Volume: theory against experiment

SrBr2·6H2O (P321). Measurements give 11.54 Å³/atom (291 K, diffraction). Calculations give 11.14 Å³/atom with r²SCAN+rVV10.

Ti6Sn5 (Immm). In the lab it is 20.18 Å³/atom (diffraction). Calculations give 19.55 Å³/atom with r²SCAN.

C30H34 (P-1). Experiment gives 9.24 Å³/atom (296 K, diffraction) and 9.25 Å³/atom (293 K, diffraction). Calculations give 8.45 Å³/atom with r²SCAN+rVV10.

YBi2O4I (P4/mmm). Measurements give 18.14 Å³/atom (diffraction). Calculations give 18.01 Å³/atom with GGA-PBEsol, 18.5 Å³/atom with r²SCAN and 18.93 Å³/atom with GGA-PBE.